First-principles data

According to EAM (force field), NiPt2Co2 [Imm2] has an atomic volume of 12.5 Å³ per atom. At the rev-vdW-DF2 level, PtNbSe2Te2 [P-3m1] shows an atomic volume of 23.8 Å³ per atom. At the MACE-MPA-0 (machine-learned potential) level, In2ZnGeO6 [P-6m2] shows an atomic volume of 12.5 Å³ per atom. At the DFT (PBEsol) level, BaCa3Rh6Cu2 [R3m] (-3.6% uniaxial strain along [0001]) shows an atomic volume of 17.2 Å³ per atom. According to DFT (PBEsol), CrSr2O3H [Immm] (remark: not the ground state) has an atomic volume of 12.5 Å³ per atom. According to DFT-LDA, Mn2Zr Laves phase (spin polarization neglected) has an atomic volume of 13.3 Å³ per atom. According to HSE06 hybrid DFT, AlSe [Fm-3m] has an atomic volume of 20.0 Å³ per atom. According to DFT (PBEsol), Ag3PO4 [P-43n] (+0.8% uniaxial strain along [001]) has an atomic volume of 13.3 Å³ per atom. In experiments on unstrained Ag3PO4 (P-43n), the volume is 13.68 Å³/atom (diffraction). According to vdW-DF3-opt1, hafnium(IV) silicate [Cmmm] has an atomic volume of 10.2 Å³ per atom. Experimentally, HfSiO4 (I41/amd) has a volume of 10.73 Å³/atom (diffraction). According to PET-OMat-S (machine-learned potential), manganese fluorotitanate [P-1] (-3% biaxial strain parallel to (010)) has an atomic volume of 14.6 Å³ per atom. According to r2SCAN meta-GGA, Sn2SrSe3 [Immm] (-1.2% uniaxial strain parallel to [010]) has an atomic volume of 28.5 Å³ per atom. At the DFT (PBEsol) level, ZrTaGeSn [P3m1] shows an atomic volume of 20.5 Å³ per atom. According to r2SCAN meta-GGA, PtW2Ta [Fm-3m] has an atomic volume of 16.3 Å³ per atom. According to DFT (PBEsol), SnInAu6 [P-6m2] has an atomic volume of 18.2 Å³ per atom. At the DFT-LDA level, ordered Al0.5Ga0.5N [P3m1] shows an atomic volume of 10.9 Å³ per atom. According to SOGGA, NiPt2Pd3Fe2 [Amm2] has an atomic volume of 13.4 Å³ per atom.